formula & space group & functional & volume [Å3/atom] & observed \\
\hline
tetragonal HfGeO4 & I4_1/a & DFT-r2SCAN & 10.3 & volume 10.34 Å³/atom (diffraction) \\